Computed values

Calculations on ZnFe11O16 (#115) with PBE+U yield a calculated band gap on the k-point mesh, which may exceed the true gap (0 if below 0.1 eV) of 1.24 eV.

With DFT (LDA), we obtain for Bi (Im-3m) a compression modulus of 61 GPa. Experimentally, Bi (R-3m) has a bulk modulus of 30 GPa.

Calculations on an atomically thin sheet of GaS (on the lattice of GaSe) with DFT-PBE yield an ionization potential (IP) of 6.03 eV.

With MACE-MPA-0 (machine-learned potential), we obtain for Co2PdSi6 (P-3m1) an isotropic shear modulus μ (Hill approximation) of 51.35 GPa, an isotropic Young's modulus in the Voigt–Reuss–Hill (VRH) scheme of 140.3 GPa, a single-crystal elastic constant C11 of 249.2 GPa, a single-crystal elastic constant C12 of 133.0 GPa, a single-crystal elastic constant C13 of 141.2 GPa and a single-crystal elastic constant C33 of 246.2 GPa.

With SevenNet-0+D3(BJ) (machine-learned potential), we obtain for stannite HgCu2GeS4 (#121) (+0.75% biaxial strain in the (001) plane) a strain energy of 0.434 meV/atom and an average in-plane normal stress (+ tensile, − compressive) of 0.471 GPa.

Calculations on Li4AsH (#88) (-0.75% uniaxial strain along [001]) with AM05 yield an average electron effective mass of 0.31 m_0.

Calculations on MoCrC (#119) with PET-OMat-S (machine-learned potential) yield an isotropic shear modulus μ (Hill approximation) of 129.4 GPa, an isotropic Young's modulus in the Voigt–Reuss–Hill (VRH) scheme of 320.6 GPa, a single-crystal elastic constant C11 of 535.3 GPa, a single-crystal elastic constant C12 of 101.6 GPa, a single-crystal elastic constant C13 of 106.1 GPa and a single-crystal elastic constant C33 of 252.2 GPa.

With rev-vdW-DF2, we obtain for MoO3-II (#11) (+1% uniaxial strain along [010]) a mean atomic volume of 12.8 Å3/atom. Experiment gives unstrained MoO3 (Pnma) a volume of 12.69 Å³/atom (diffraction).

With revPBE, we obtain for TiTaMo4 (P2/m) (+0.75% biaxial strain in the (001) plane) a calculated E_gap of 0.00 eV.

Calculations on InAlO3 (#161) with HSE06@PBE yield a calculated minimum direct band gap of 4.037 eV.

Calculations on Nb3AsP2 (#5) (+0.8% biaxial strain in the (100) plane) with DFT-r2SCAN yield an a of 4.769 Å, a lattice constant b of 11.64 Å, a c lattice constant of 7.600 Å, a ρ of 6.898 g/cm³, a mean nearest-neighbor separation of 2.554 Å and a distance from As to its farthest first-shell neighbor of 2.631 Å.

Calculations on rocksalt CdSe with SevenNet-l3i5 (machine-learned potential) yield a longitudinal wave speed cL in a polycrystal of 3.881 km/s, a transverse sound velocity vt of the polycrystalline aggregate of 2.014 km/s and an elastic Debye temperature θD of 233.4 K. Experimentally, CdSe (P63mc) has a longitudinal speed of sound of 3.57 km/s (single crystal, low temperature, resonant Brillouin scattering) and a Debye temperature of 180 K. Experimentally, CdSe (hexagonal, class 6mm, P63mc) has a transverse speed of sound of 1540 m/s, or 1.54 km/s (piezoelectrically stiffened shear mode v4D).